First-principles data

HSE06 run on BLiO₄Ti [No. 82] finished: computed band gap = 5.67 eV
PBE run on Ga₂Mn₂S₅ [No. 164] finished: enthalpy of formation = -0.62 eV/atom
PBE run on Cu7PbSn [P4/nmm] finished: enthalpy of formation = 0.03 eV/atom
r2SCAN+U run on NaFeO2 [P3121] finished: largest site-resolved magnetic moment = 3.66 Bohr magnetons, μ_0M_s = 0.00 T, magnetic energy difference ΔE = E_other − E_FM (lowest-energy other order) = -332 meV per magnetic atom [expt.: NaFeO2 (R-3m): saturation moment per atom = 1.25 μB (in a saturating field, pulsed-field magnetization to 25 T); NaFeO2 (β, Pna21): ordered moment = 4.2 μB (for Fe, 290 K)]
r2SCAN+U+rVV10 run on Ruddlesden-Popper Fe₂O₆Sr₃ [No. 139] finished: computed E_g^dir = 2.46 eV
r²SCAN run on C40 chromium disilicide [No. 180] finished: enthalpy of formation = -0.25 eV/atom [expt.: formation enthalpy = -77.4 kJ/mol, or -0.2674 eV/atom (298.15 K)]
r2SCAN+rVV10 run on Gd(OH)S·H₂O [No. 8] finished: atomic volume = 12.2 Å³/atom
r²SCAN run on double perovskite La₂NaO₆Os finished: largest site-resolved magnetic moment = 1.36 Bohr magnetons, μ_0M_s = 0.00 T, magnetic energy difference ΔE = E_other − E_FM (lowest-energy other order) = -12 meV per magnetic atom
r²SCAN run on NaPt₇Zn₄ [No. 139] finished: density ρ = 15.61 g/cm³, E_compound − E_competing phases = 85 meV/atom, cohesive energy = 4.35 eV/atom, total DOS at the Fermi energy = 0.43 per eV per atom
r2SCAN+rVV10 run on LiFeCl3 [Fddd] finished: magnetization M = 0.00 Bohr magnetons per atom
r2SCAN+U run on MnHfO3 [Cmcm] finished: enthalpy of formation = -3.03 eV/atom
r2SCAN+rVV10 run on CuSbF6 [R-3] finished: magnetization M = 0.00 Bohr magnetons per atom